{"formula": "cubic As1 Co1 Zr1", "sg": "F-43m, no. 216", "xc": "DFT (r2SCAN)", "volume per atom [Å³ per atom]": 16.3}
{"formula": "tetragonal ordered Sc0.5Al0.5N", "sg": "P-4m2, no. 115", "xc": "GW (G0W0 from PBE)", "calculated energy gap [eV]": 3.24}
{"formula": "rocksalt sodium chloride", "sg": "Fm-3m, no. 225", "xc": "PET-OMAD-S (machine-learned potential)", "isotropic aggregate V_P [km s⁻¹]": 4.558, "polycrystalline shear wave velocity [km s⁻¹]": 2.641, "θ_D from elastic constants [K]": 311.1, "measured": "longitudinal speed of sound = 4.63 km/s (298 K), transverse speed of sound = 2.71 km/s (rock salt, 293 K), Debye temperature = 281 K (298 K, calorimetric, room temperature fit)"}
{"formula": "wurtzite CdTe", "sg": "P63mc", "case": "at 3 GPa", "xc": "rev-vdW-DF2", "calculated min. direct gap [eV]": 0.717, "measured": "CdTe (P63mc): band gap = 1.47 eV (film, UV-Vis absorption)"}